{"compound": "hexagonal ScAuSi", "space_group": "P-6m2, no. 187", "system": "(0001)-plane biaxial strain: -1%", "method": "SCAN", "remark": "doubtful: the average over energy may be far from the value at the Fermi level itself, and can even change the other way", "near-Fermi-level density of states (DOS, window half-width ≈ 0.2 eV) [states/eV per atom]": 0.242}
{"compound": "monoclinic SnSi2O6", "space_group": "C2, no. 5", "system": "ε_biax = +2.4% in the (010) plane, all other strains zero", "method": "MACE-MPA-0 (machine-learned potential)", "strain energy per atom [meV atom⁻¹]": 4.921, "average in-plane stress (σ_xx + σ_yy)/2 (tensile > 0) [GPa]": 2.123}
{"compound": "orthorhombic BaPbZr2O6", "space_group": "Pmm2, no. 25", "method": "SevenNet-l3i5 (machine-learned potential)", "V/N [Å^3/atom]": 15.4}
{"compound": "orthorhombic TaNbW2O8", "space_group": "Cmm2, no. 35", "method": "DFT-PBEsol", "near-Fermi-level density of states (DOS, window half-width ≈ 0.4 eV) [states/eV per atom]": 0.377}
{"compound": "Hf5C2N3", "space_group": "C2/m", "system": "-1.5% biaxial strain in the (001) plane", "method": "MACE-MPA-0 (machine-learned potential)", "strain energy per atom [meV atom⁻¹]": 10.24, "average in-plane stress (σ_xx + σ_yy)/2 (tensile > 0) [GPa]": -9.456}
{"compound": "tetragonal TiNbO4", "space_group": "I-4m2, no. 119", "system": "+1.6% axial strain along [110] at fixed cross-section", "method": "TPSS", "near-Fermi-level density of states (DOS, window half-width ≈ 0.2 eV) [states/eV per atom]": 0.505, "degree of spin polarisation around E_F [%]": 74.29, "maximum spin magnetic moment on a single atom [Bohr magnetons]": 0.483}
{"compound": "tetragonal ordered AgCl0.8Br0.2", "space_group": "I4/mmm, no. 139", "method": "GFN1-xTB (tight binding)", "hole effective mass m_h* harmonically averaged over directions [m_0]": 0.633, "shear modulus (VRH average) [GPa]": 7.34, "Hill-averaged Young's modulus [GPa]": 21.16, "single-crystal elastic constant C11 [GPa]": 71.12, "single-crystal elastic constant C12 [GPa]": 65.15}
{"compound": "B20 MnSi", "system": "uniaxial strain ε = +0.8% along [111]", "observed": "unstrained MnSi (P213): volume 11.82 Å³/atom (diffraction)", "method": "MACE-MPA-0 (machine-learned potential)", "V/N [Å^3/atom]": 11.8}
{"compound": "monoclinic HfZr2TiO8", "space_group": "P2, no. 3", "system": "at a pressure of 1.5 GPa", "method": "DFT-PBEsol", "calculated VBM–CBM gap [eV]": 2.98}
{"compound": "trigonal ordered Cd0.5Zn0.5O", "space_group": "P3m1, no. 156", "system": "uniaxial strain ε = -0.75% along [0001]", "method": "DFT-PBEsol", "mean strain normal to the load axis [%]": 0.322}
{"compound": "cubic RuSi2", "space_group": "Fm-3m, no. 225", "method": "DFT-PBE", "near-Fermi-level density of states (DOS, window half-width ≈ 0.2 eV) [states/eV per atom]": 0.745}
{"compound": "rhombohedral KYF4", "space_group": "R-3m, no. 166", "method": "HSE06@PBE", "calculated VBM–CBM gap [eV]": 9.44}
{"compound": "hexagonal WReS4", "space_group": "P-6m2, no. 187", "system": "at a pressure of 6 GPa", "method": "r2SCAN+rVV10", "V/N [Å^3/atom]": 16.5}
{"compound": "hexagonal Pt6Au5Zn", "space_group": "P-6m2, no. 187", "system": "(10-10)-plane biaxial strain: -0.8%", "method": "PW91", "near-Fermi-level density of states (DOS, window half-width ≈ 0.4 eV) [states/eV per atom]": 0.512}
{"compound": "ZnCr2O4", "space_group": "Fd-3m", "system": "+2.4% biaxial strain in the (001) plane", "observed": "unstrained ZnCr2O4 (Fd-3m): volume 10.32 Å³/atom (298 K, diffraction)", "method": "DFT-PBEsol", "remark": "not the ground state", "V/N [Å^3/atom]": 10.4}
{"compound": "monoclinic PdReSe2Te2", "space_group": "Pm, no. 6", "method": "r2SCAN+rVV10", "theoretical density [g cm⁻³]": 8.573, "mean nearest-neighbour distance [Å]": 2.552, "a [Å]": 5.679, "b-axis lattice constant [Å]": 3.501, "cell length c [Å]": 6.905, "lattice angle β of the conventional cell [deg]": 95.35}